crystal  symmetry  case  theory  calculated energy gap [eV]  experiment
monoclinic Sr3Al2O6  P2_1/c, No. 14  -  HSE06  5.56  Sr3Al2O6 (Pa-3): band gap 6.3 eV
monoclinic AgPdZr2F11  C2/m, No. 12  -  HSE06  3.16  -
X2-Lu2SiO5  C2/c, No. 15  -  HSE06  6.25  optical gap 6.6 eV (8 K)
monoclinic PbHg2I6  C2/m, No. 12  -  HSE06  2.21  -
chalcopyrite CuGaTe2  I-42d, No. 122  -  HSE06  1.40  band gap 1.24 eV (chalcopyrite, direct)
monoclinic Rb(O2)3  C2/c, No. 15  -  HSE06  0.49  -
triclinic Y7HfSi8O28  P1, No. 1  -  r²SCAN  0.52  -
orthorhombic CdAlSbSe  Pmn2_1, No. 31  -  HSE06  1.42  -
Bi7Ta3O18  C2/m  -  DD-r2SCANH with spin-orbit coupling  3.66  -
hexagonal InAl2N3  P6_3mc, No. 186  -  HSE06  2.47  -
orthorhombic MoSeS  Pnma, No. 62  -  HSE06  1.49  MoSeS (P3m1): band gap 1.96 eV (film, 1 layer, 13 K, scanning tunnelling spectroscopy)
tetragonal RbNa3Li12Si4O16  I4/m, No. 87  -  r²SCAN  5.59  -
Sr2ZnSn3  P63/mmc  -  r²SCAN  0.00  -
orthorhombic BiOS  Cmce, No. 64  -  HSE06  1.07  -
tetragonal Ti2MoPb  P4/mmm, No. 123  -  r2SCAN+rVV10  0.00  -
zinc-blende InP  F-43m, No. 216  -  G0W0 with spin-orbit coupling  1.60  band gap 1.34 eV (298 K)
Ba2ZnMoO6  Fm-3m  -  HSE06  3.63  -
scheelite SrWO4  I4_1/a, No. 88  -  HSE06  6.07  -
monoclinic TiSi2O6  C2/c, No. 15  -  HSE06  5.22  -
monoclinic Cu2SnSeS2  Cc, No. 9  -  HSE06  0.57  -
alpha-SnSe  Pnma  -  HSE06  0.96  band gap 0.9 eV (Pnma, indirect)
Ca4Sb2Te  I-42d  -  HSE06  1.87  -
monoclinic CaGa2O4  -  -  an optimally tuned hybrid with spin-orbit coupling  6.07  -
YAlO3  P63cm  -  HSE06  5.69  -
Sc16Mg32Cu16N  P4/mmm  no spin  r²SCAN  0.00  -
monoclinic Cu4FeGe2S7  C2, No. 5  -  r²SCAN  0.83  -
WMo8  I4/mmm  -  r²SCAN  0.00  -
monoclinic Sc2V3O8  C2/m, No. 12  -  HSE06  0.00  -
Bi12TiO20  I23  -  HSE06  3.46  optical gap 2.9 eV (sillenite, approximate absorption edge)
cubic Ba2LuSbO6  Fm-3m, No. 225  -  HSE06  5.46  -
K2Hg3Ge2S8  Aea2  -  HSE06  2.44  band gap 2.64 eV (powder, 298 K, diffuse reflectance)
Ba2BiSbO6  R-3  -  HSE06  2.87  -